| Crystal | Space group | Case | experiment | Method | Remark | Result |
|---|---|---|---|---|---|---|
| VRu2Si | Fm-3m | - | - | DFT (r2SCAN) | not the ground state | unit cell dimension a 5.899 Å; density ρ 9.098 g/cc; ⟨dNN⟩ 2.554 Å; minimum first-shell coordination distance d_min of V 2.554 Å; largest V–ligand distance in the first coordination shell 2.554 Å |
| tetragonal Ag1 La1 O1 Se1 | #129 | +2% [001] uniaxial strain | unstrained Ag1 La1 O1 Se1 (P4/nmm): a = 4.125, c = 9.3 Å | DFT (r2SCAN) | - | unit cell dimension a 4.109 Å; c-axis lattice parameter 9.609 Å; density ρ 6.997 g/cc; ⟨dNN⟩ 2.588 Å; minimum first-shell coordination distance d_min of O 2.391 Å; largest O–ligand distance in the first coordination shell 2.391 Å |
| rhombohedral Ag2 As3 Cu1 Sr3 | #155 | at p = 6 GPa | - | DFT (r2SCAN) | - | unit cell dimension a 7.451 Å; c-axis lattice parameter 12.53 Å; density ρ 6.345 g/cc; ⟨dNN⟩ 2.677 Å; minimum first-shell coordination distance d_min of Ag 2.549 Å; largest Ag–ligand distance in the first coordination shell 2.549 Å |
| rhombohedral ordered Sc0.5Ga0.5N | #166 | -1% [0001] uniaxial strain | - | DFT (r2SCAN) | - | unit cell dimension a 3.124 Å; c-axis lattice parameter 14.72 Å; density ρ 5.713 g/cc; ⟨dNN⟩ 2.167 Å; minimum first-shell coordination distance d_min of Ga 2.152 Å; largest Ga–ligand distance in the first coordination shell 2.152 Å |
| orthorhombic Al1 Au4 Ca2 Ga1 Mg2 | #21 | (010) plane strained biaxially by -1.5% | - | DFT (r2SCAN) | - | unit cell dimension a 5.834 Å; unit-cell edge length b 12.25 Å; c-axis lattice parameter 5.832 Å; density ρ 8.075 g/cc; ⟨dNN⟩ 2.750 Å; minimum first-shell coordination distance d_min of Al 2.618 Å |
| ilmenite-type MgGeO3 | R-3 | - | a = 4.937, c = 13.741 Å (298 K, X-ray powder diffraction), density = 4.97 g/cm³ (ilmenite) | DFT (r2SCAN) | - | unit cell dimension a 4.943 Å; c-axis lattice parameter 13.75 Å; density ρ 4.964 g/cc; ⟨dNN⟩ 1.894 Å; mean bond length at the Ge site for 6-fold coordination 1.906 Å |
| monoclinic Ag3 F7 Si1 | #8 | - | - | DFT (PBEsol) | - | unit cell dimension a 8.634 Å; unit-cell edge length b 7.079 Å; c-axis lattice parameter 5.797 Å; density ρ 5.328 g/cc; ⟨dNN⟩ 1.872 Å; β (conventional cell) 121.5 degrees |
| L12 Pt3Sn | - | (111) plane strained biaxially by +1% | unstrained Pt3Sn (cP4, Pm-3m): a = 3.99 Å | DFT (r2SCAN) | - | unit cell dimension a 4.039 Å; density ρ 17.75 g/cc; ⟨dNN⟩ 2.837 Å; minimum first-shell coordination distance d_min of Pt 2.837 Å; largest Pt–ligand distance in the first coordination shell 2.875 Å; (111) out-of-plane strain -1.016 % |
| beta-Sn | #141 | (110) plane strained biaxially by -1% | unstrained Sn (tetragonal, I41/amd): a = 5.83, c = 3.18 Å (298 K); unstrained Sn (white tin (β, body-centred tetragonal), I41/amd): density = 7.3 g/cm³ | DFT (r2SCAN) | - | unit cell dimension a 5.857 Å; c-axis lattice parameter 3.174 Å; density ρ 7.243 g/cc; ⟨dNN⟩ 3.034 Å; minimum first-shell coordination distance d_min of Sn 3.034 Å; largest Sn–ligand distance in the first coordination shell 3.174 Å |
| tetragonal Ag1 As1 Cu2 Te4 | #121 | - | - | DFT (r2SCAN) | - | unit cell dimension a 6.162 Å; c-axis lattice parameter 11.81 Å; density ρ 6.077 g/cc; ⟨dNN⟩ 2.593 Å |
| t-HfO2 | - | +3% [001] uniaxial strain | unstrained HfO2 (phase not stated): density = 10.01 g/cm³ | hybrid DFT (HSE06) | - | unit cell dimension a 3.547 Å; c-axis lattice parameter 5.306 Å; density ρ 10.47 g/cc; ⟨dNN⟩ 2.040 Å; minimum first-shell coordination distance d_min of O 2.040 Å; largest O–ligand distance in the first coordination shell 2.040 Å |
| hexagonal B6 Mo1 Zr2 | #191 | - | - | DFT (PBEsol) | - | unit cell dimension a 5.368 Å; c-axis lattice parameter 3.445 Å; density ρ 6.631 g/cc; ⟨dNN⟩ 2.005 Å |